Calculated properties

Crystal & Space group & expt. & Functional & Remark & Bulk modulus [GPa] \\
\hline
Mg3CdZn2Se6 & P3m1 & - & PBEsol & - & 53 \\
fcc Pt & - & bulk modulus 277 GPa (fcc) & LDA & - & 310 \\
BiSe & P2$_1$/c & - & LDA & - & 36 \\
fcc Ni & - & bulk modulus 172.2 GPa (single crystal, 303 K, rectangular parallelepiped resonance) & LDA & - & 254 \\
Ni$_3$O$_2$F$_4$ & Pmn2$_1$ & - & PET-OMat-S (machine-learned potential) & not the ground state & 95 \\
Sr$_2$MnOsO$_6$ & P4/mmm & - & PET-OMat-S (machine-learned potential) & - & 128 \\
SiGe$_9$ & R3m & - & MACE-MPA-0 (machine-learned potential) & - & 75 \\
Ta$_2$RuNiSi$_2$ & R$\bar{3}$m & - & PET-OMat-S (machine-learned potential) & - & 160 \\
open-framework Si (Si24) & Cmcm & bulk modulus 91 GPa (powder, synchrotron X-ray diffraction in a diamond anvil cell) & PET-OMat-S (machine-learned potential) & - & 75 \\
Li$_2$AgAl & F$\bar{4}$3m & - & PBEsol & - & 56 \\
TiAl$_2$NbCo$_8$ & P3m1 & - & SevenNet-l3i5 (machine-learned potential) & - & 186 \\
alpha-PbO2-type SnO2 & Pbcn & bulk modulus 208 GPa (powder, X-ray diffraction in a diamond anvil cell) & r2SCAN & - & 200 \\